Simulation summary

P substituting for S in As4S3 [No. 62] was studied in r2SCAN+rVV10, against HSE06's band edges (remark: relaxed again to a volume 9% larger than its try's), where its energy separation between the deepest defect level and the nearest band edge equals 1.35 eV, its donor depth below Ec equals 2.30 eV and its acceptor transition level of the dopant relative to the valence-band maximum equals 1.36 eV.
Experiment gives Sn (I41/amd) a shear modulus of 20 GPa. Experiment gives Sn (β, I41/amd) a Young's modulus of 50 GPa. BC8 Sn was studied in r2SCAN+rVV10, where its shear modulus G equals 21 GPa and its E-modulus equals 55 GPa.
Within r²SCAN, Hf8Ti24CuC20S16 [No. 166] (no spin) is found to have an enthalpy of formation of -1.26 eV atom⁻¹.
Within r²SCAN, NiSc3O6 [No. 2] (remark: the magnetic order is undecided) is found to have a net magnetic moment μ of 0.10 μ_B/atom.
Within r2SCAN+U, NiTeO3 [Pnma] is found to have a volumetric mass density of 6.63 g/cc and a formation energy with respect to competing phases of 44 meV/atom.
Within r²SCAN, Ca3SiO5 [No. 130] is found to have a net magnetic moment μ of 0.00 μ_B/atom.
Within r²SCAN, Li2Ca2MgSiN4 [No. 12] is found to have an enthalpy of formation of -1.06 eV atom⁻¹.
Ga4Al2O9 [No. 12] (carriers: electrons) was studied in HSE, where its minimum eigenvalue of the electron effective mass tensor at the HSE06 level equals 0.31 mₑ, its HSE06 electron effective mass along the heaviest direction equals 0.50 mₑ, its assured electron density-of-states effective mass (HSE06) equals 0.36 mₑ, its HSE06 conduction-band complexity factor equals 1, its assured electron Fermi-surface complexity factor Nv*K* at the HSE06 level equals 1 and its smallest HSE06-calculated vertical energy difference between the electron band and the next band near the CB edge equals 0.75 eV.
Within r²SCAN, TiNiSi-type MnCoGe is found to have a modulus of the electron spin polarization P(EF) of 84 %.
Na2Al2SnAs4 [No. 113] was studied in HSE, where its calculated lowest direct bandgap equals 0.24 eV.
a (10-10)-oriented YAgO2 surface [No. 194] was studied in r²SCAN, where its E_surf equals 0.84 J/m^2.
RaHfS3 [No. 62] was studied in r2SCAN+rVV10, where its enthalpy of formation equals -2.13 eV atom⁻¹.
Within r²SCAN, La2SnF8 [No. 166] is found to have an enthalpy of formation of -3.87 eV atom⁻¹.
SrSc7As4S4 [No. 65] was studied in r²SCAN, where its shear modulus G equals 59 GPa and its E-modulus equals 144 GPa.
Th2Pa2O9 [P-3m1] was studied in r²SCAN, where its electronic contribution to the dielectric constant from r2SCAN equals 5.17.
Within r²SCAN, VRu2 [No. 62] is found to have an average surface energy of the equilibrium crystal shape of 2.88 J/m^2, a relative area of the most exposed facet family in the Wulff construction of 22 %, a flatness of the equilibrium crystal shape of 1.01, a particle elongation (Gibbs–Wulff construction) of 1.02, an ECS sphericity of 0.96 and a formation energy of a 5-nanometer particle of 0.077 eV atom⁻¹.
Sr15LaAcHf15O48 [P1] (compare: mixture) was studied in DFT-LDA, where its DFT-LDA atomic volume equals 13.34 Å^3/atom and its E_form calculated within the LDA equals -3.692 eV atom⁻¹.
Within r²SCAN, garnet-type Na3Ga3Te2O12 is found to have an enthalpy of formation of -1.75 eV atom⁻¹.
Within r²SCAN, LiYO2 [No. 166] is found to have an enthalpy of formation of -3.07 eV atom⁻¹.
Within r²SCAN, a (010)-oriented Hf3N4 surface [No. 13] is found to have an E_surf of 1.50 J/m^2.
The (210) surface of CsAgZrTe2S [Pnma] was studied in r2SCAN+rVV10, where its E_surf equals 0.44 J/m^2.
CuGa3P2Se2 [P-4m2] was studied in HSE06 with spin-orbit coupling where it matters, averaged at 300 K, over all directions, where its avg. mh* at the HSE06 level equals 0.69 mₑ.
Ta3W13SnBi [No. 107] was studied in r²SCAN, where its atomic volume equals 17.6 Å^3/atom.
Pr10Ge6O27 [No. 1] was studied in r²SCAN, where its enthalpy of formation equals -2.98 eV atom⁻¹.
TlNi2GeO3(AsO4) [No. 148] was studied in r2SCAN+U+rVV10, where its bulk modulus B equals 68 GPa.
Within a hybrid's calculation of manganese's light (HSE06 ΔSCF on r2SCAN+U's structure, scaled to measurement), tetragonal CaWO4 is found to have a Mn²⁺ emission energy of 2.33 eV.
Within r²SCAN, Ti2W [No. 164] is found to have a largest atom-resolved magnetic moment of 0.44 Bohr magnetons, a μ_0M_s of 0.00 T, a modulus of the electron spin polarization P(EF) of 0.00 % and a magnetic energy difference ΔE = E_other − EFM (lowest-energy other order) of -10 meV per magnetic atom.
Within an optimally tuned hybrid with spin-orbit coupling, KBiO2 [C2/c] is found to have a calculated band gap Eg of 3.49 eV.
Within HSE06, as a correction to r2SCAN+rVV10, the (100) surface of V3F14 [P21/c] is found to have an ionization energy I from DFT-HSE06 of 9.30 eV and a HSE06 electron affinity of the most stable surface of 6.53 eV.
In7As5Te3 [No. 156] was studied in HSE, where its calculated lowest direct bandgap equals 0.92 eV and its calculated band gap with SOC equals 0.74 eV.
K3Zr8O8N4 [No. 164] was studied in r²SCAN, where its atomic volume equals 14.1 Å^3/atom.
Within r²SCAN, Ba8O(O2)7 [C2/m] is found to have a volumetric mass density of 5.63 g/cc, a formation energy with respect to competing phases of 3 meV/atom and a cohesive energy Ec of 4.70 eV atom⁻¹.